{"formula": "antifluorite lithium selenide", "xc": "PBE", "energy of formation [eV/atom]": -1.3, "expt.": "formation enthalpy = -442.3 kJ/mol (calorimetry)"}
{"formula": "strontium hexaferrite (SrFe12O19)", "xc": "PBE+U", "remark": "the highest polar mode's", "TO phonon at Γ [cm⁻¹]": 643}